{"compound": "ZnSc2GeN4", "space_group": "I-42m, No. 121", "method": "B1WC", "computed lowest direct band-gap energy E_dir [eV]": 4.104}
{"compound": "Cs2La2TeSe3", "space_group": "P3m1", "method": "evGW0@r2SCAN", "computed lowest direct band-gap energy E_dir [eV]": 3.467}
{"compound": "zinc-blende ZnSe", "system": "[110], [001] shear strain component = +1.2%", "method": "DFT (r2SCAN)", "computed lowest direct band-gap energy E_dir [eV]": 1.836, "experiment": "unstrained ZnSe (zincblende, F-43m): band gap = 2.7 eV (298 K)"}
{"compound": "zirconium titanate", "space_group": "P-421m, No. 113", "method": "DFT (PBEsol)", "computed lowest direct band-gap energy E_dir [eV]": 2.401, "experiment": "ZrTiO4 (alloy, Pbcn): band gap = 3.65 eV (diffuse reflectance at room temperature)"}